Simulation summary

At the mBEEF level, rhombohedral IrAlF6 [R-3] shows a volume of 11.6 Å³ per atom.
At the DFT (PBEsol) level, wurtz-stannite Ag2HgGeS4 [Pmn21] shows a volume of 22.4 Å³ per atom.
At the SevenNet-l3i5 (machine-learned potential) level, tetragonal Ti3VMo4Pd4 [I4mm] shows a volume of 15.6 Å³ per atom.
At the HSE06 hybrid DFT level, hexagonal LiAgC2 [P-6m2] (biaxially strained by +1.5% in the (0001) plane) shows a volume of 17.4 Å³ per atom.
According to DFT (PBEsol), Al3GaP4S12Se4 [P1] has a volume of 22.9 Å³ per atom.
At the TPSS level, K2CaH4 [I4/mmm] shows a volume of 19.7 Å³ per atom.
According to DFT (PBEsol), hexagonal molybdenum monoarsenide [P63/mmc] has a volume of 15.8 Å³ per atom.
According to r2SCAN meta-GGA, rhombohedral Sc2InSe [R3m] has a volume of 22.6 Å³ per atom.
At the r2SCAN meta-GGA level, Ni13CoIr2 [P4/mmm] shows a volume of 11.2 Å³ per atom.
Measurements on SrAuBi (P63/mmc) find a volume of 28.80 Å³/atom (diffraction). According to WC, hexagonal SrAuBi [P-6m2] has a volume of 29.9 Å³ per atom.
At the r2SCAN meta-GGA level, tetragonal NiAl4 [I4/m] (biaxially strained by +1.2% in the (001) plane) shows a volume of 14.4 Å³ per atom.
At the r²SCAN+D3(BJ) level, 1T-NbS2 [P-3m1] (-2.4% uniaxial strain along [1-100]) shows a volume of 18.9 Å³ per atom.